Simulation summary

| compound | space group | theory | formation energy from the elements [eV per atom] | measured |
|---|---|---|---|---|
| trigonal Cl9 K3 Mn2 Tl1 | P-3m1 | r²SCAN+U+rVV10 | -1.71 | - |
| monoclinic Mg1 Nb2 O6 | P2_1/c | DFT (r2SCAN) | -2.91 | Mg1 Nb2 O6 (Pbcn): formation enthalpy = -2576 kJ/mol (powder, DSC heat of reaction of MgO with Nb2O5) |
| orthorhombic Co1 Ir5 Sc6 | Cmmm | DFT (r2SCAN) | -1.01 | - |
| cubic Fe2 V1 Zn1 | Fm-3m | DFT (r2SCAN) | 0.03 | - |